Computed values

- MoZn$_{3}$ (Pm$\bar{3}$m): PET-OMat-S (machine-learned potential) volume 14.5 Å³ per atom
- La$_{2}$Cu$_{3}$Ge (Pmm2): SOGGA11 volume 22.3 Å³ per atom
- Sr$_{2}$PtAgN (P4/mmm): r2SCAN+SOC volume 22.6 Å³ per atom
- Rb$_{2}$SCl$_{6}$ (Fm$\bar{3}$m): GGA-PBEsol volume 26.4 Å³ per atom
- NaAuS2 (Pmmm): GGA-PBEsol volume 22.4 Å³ per atom
- LaRuIrB$_{2}$ (I$\bar{4}$m2): r²SCAN volume 15.8 Å³ per atom
- PbSi$_{3}$Ge$_{4}$ (R3m): PET-OMAD-S (machine-learned potential) volume 23.5 Å³ per atom
- InAl3P2Sb2 (P-4m2): LAK volume 26.9 Å³ per atom
- InNi2Sn (P4/mmm): r2SCAN+rVV10 volume 15.1 Å³ per atom
- F (R$\bar{3}$m), at 2 gigapascals: HSE06+D3 (remark: doubtful: two programs disagree under rVV10) volume 13.2 Å³ per atom
- theta-MnN, (001) plane strained biaxially by +0.8%: HSE volume 9.5 Å³ per atom
- WNi$_{4}$ (R$\bar{3}$m): r²SCAN volume 11.9 Å³ per atom [experiment: WNi4 (I4/m): volume 11.67 Å³/atom (diffraction)]
- SrLaAsS (R3m): r²SCAN volume 29.1 Å³ per atom
- Ba$_{4}$AlGa$_{3}$O$_{10}$ (Fmm2): r2SCAN+rVV10 volume 14.7 Å³ per atom
- Sn$_{4}$PbSeTe$_{4}$ (R3m): r2SCAN+rVV10 volume 31.3 Å³ per atom
- CrP2 (P-6m2): GGA-PBEsol volume 13.9 Å³ per atom
- Ca$_{2}$BiSb$_{2}$ (Immm), (100) plane strained biaxially by +2.4%: HSE volume 31.1 Å³ per atom
- Ti3ZrRu4 (Pmmm): HSE volume 15.0 Å³ per atom
- GaB$_{7}$N$_{8}$ (P3m1): GGA-PBEsol volume 6.5 Å³ per atom
- MgNb$_{2}$B$_{6}$ (P6/mmm): GGA-PBEsol volume 9.1 Å³ per atom
- Rb$_{2}$Ag$_{2}$SeTe (P$\bar{6}$m2), (10$\bar{1}$0) plane strained biaxially by -2%: HSE volume 31.9 Å³ per atom
- YOs$_{2}$Si$_{2}$ (I4/mmm): GGA-PBEsol volume 16.4 Å³ per atom
- MgAg$_{2}$SnS$_{4}$ (I$\bar{4}$): HSE volume 24.1 Å³ per atom
- Ti$_{2}$Mo$_{2}$Se$_{5}$Te$_{3}$ (P3m1), (0001) plane strained biaxially by +3%: rVV10 volume 25.0 Å³ per atom